Simulation summary

Compound & Symmetry & System & Theory & Remark & Result & observed \\
\hline
Hf3ZrSe8 & Cmmm, orthorhombic & - & SevenNet-l3i5 (machine-learned potential) & without LO-TO splitting & highest-frequency Γ mode without LO–TO splitting 218 1/cm & - \\
m-Li2ZrO3 & - & -3% (001) biaxial strain & HSE06@PBE & - & calculated energy band gap 5.79 eV & unstrained Li2ZrO3 (C2/c): smallest direct gap 5.5 eV (powder, UV-vis diffuse reflectance) \\
SbGaPAs & P3m1, trigonal & - & GGA-PBEsol & without LO-TO splitting & highest-frequency Γ mode without LO–TO splitting 378 1/cm & - \\
HgGaSn2O6 & R3, rhombohedral & - & GGA-PBE & - & calculated energy band gap 0.00 eV & - \\